First-principles data

Task: estimate the PBE result for ordered YScAl0.5In0.5N3 (space group C2).
Answer: density 5.477 g/cm³, mean distance to the nearest neighbour 2.192 Å, lattice constant a 5.697 Å, lattice constant b 9.803 Å, lattice constant c 5.694 Å and β of the conventional cell 109.8 °

Q: What does PET-OMat-S (machine-learned potential) give for a tellurium dopant on an antimony site (TeSb) in GaSb (gallium antimonide) (space group I-4m2) (+3% (001) epitaxial strain, dopant fraction 1/16)?
A: The substitution energy is -0.14 eV.

Task: estimate the PBEsol result for the (110) surface plane of CsKS (space group F-43m) (8.2 Å slab).
Answer: electron affinity 1.61 eV

Q: What does LDA give for MnFeGe2 (space group P21)?
A: The net moment is 0.79 μB per atom.

Q: What does PBEsol give for the (11-20) surface of AgInTe2 (space group R3m) (6.9 Å film)?
A: The electron affinity is 4.67 eV.

Task: estimate the PBE result for an arsenic dopant on an antimony site (AsSb) in Ga3SbS4 (space group I4/mmm) (substituted fraction x = 1/4).
Answer: substitution energy 0.26 eV

Q: What does PBEsol give for Ta6SnSb (space group Pm-3)?
A: The volume is 18.1 Å³ per atom.

Q: What does PBE give for In2Al5 (space group R-3m)?
A: The volume is 19.8 Å³ per atom.

Task: estimate the PBE+D3(BJ) result for a neutral antimony-on-bismuth antisite (SbBi) in BiSbSeTe2 (space group R3m) ((0001)-oriented, in-plane biaxial strain of +2.4%, supercell size 35 atoms).
Answer: theoretical gap between filled and empty levels 0.116 eV

Task: estimate the PBE+rVV10L result for S substituting for As (6-fold site) in a sheet of As2Te3 (1 in 12).
Answer: work function 4.15 eV

Q: What does PET-MAD-S 1.6 (machine-learned potential) give for a silicon dopant on a phosphorus site (SiP) in ZnGeP2 (zinc germanium phosphide) (space group P-4m2) (substituted fraction x = 1/16)?
A: The substitution energy is 1.23 eV.

Task: estimate the PBEsol result for SrAlSiH (space group P3m1).
Answer: volume 18.4 Å³ per atom

Q: What does PBEsol give for a sheet of PbSe (lead selenide) (space group Cmcm) (2L)?
A: The theoretical band gap is 1.03 eV.
When bulk PbSe (Fm-3m) is measured, the band gap is 0.26 eV (295 K, optical absorption edge).

Task: estimate the rev-vdW-DF2 result for a neutral native boron interstitial (B_{i}) in BN (boron nitride) (space group P-6m2) (36-atom cell, B-rich growth conditions).
Answer: defect formation energy 6.02 eV

Q: What does r2SCAN+D3(BJ) give for a sheet of ordered GaTe0.5S0.5 (space group R3m) (thickness 1 layer)?
A: The hole mass (harmonic mean over directions) is 0.186 m_e.

Task: estimate the HSEsol result for the (010) surface of SnGeSi (space group Cm) (4.2 Å film, hydrogen-capped).
Answer: ionization potential 5.46 eV